Ni₃GaSi₂ in P6/mmm | DFT-PBEsol | basal-plane ρλ 21.28 10⁻¹⁶ Ω m² | ρ0 × λ (∥ c) 7.965 10⁻¹⁶ Ω m² | polycrystalline Poisson's ratio ν (Hill average) 0.285 | polycrystalline longitudinal elastic wave velocity vl 6.699 km s⁻¹ | polycrystalline shear wave velocity 3.671 km s⁻¹ | ΘD (elastic) 520.1 K
coesite (silica), +1.2% (100) biaxial strain | DFT-HSE06 | calculated lowest direct bandgap 7.747 eV; vs observed: unstrained SiO2 (P42/mnm): optical gap 8.75 eV (single crystal, 290 K, optical absorption threshold)
ZrN (zirconium nitride) in P6̄2m, (0001)-plane biaxial strain: +2.4%, cell clamped out of plane | DFT-HSE06 | calculated band-gap energy 0.0 eV; vs observed: unstrained ZrN (Fm-3m): band gap 0 eV (a metal, no gap)
NaIrSSe in R3m | vdW-DF2 (remark: without LO-TO splitting) | top zone-centre optical mode 333 cm^-1
Cs₃H₂I in P3̄m1 | DFT-r2SCAN | direction-averaged optical dielectric constant 2.812 | direction-averaged n(0) 1.677 | double refraction (ne − no) 0.012
PdAuO2 in P2/m | DFT-HSE06 | average volume per atom 14 Å³/atom
SrSnP₂O₈ in C2/m | MACE-MPA-0 (machine-learned potential) | average volume per atom 14 Å³/atom; vs observed: SrSnP2O8 (C2/c): volume 13.23 Å³/atom (293 K, diffraction)
Al2SSeTe in Cm | DFT-HSE06 | calculated band-gap energy 2.1 eV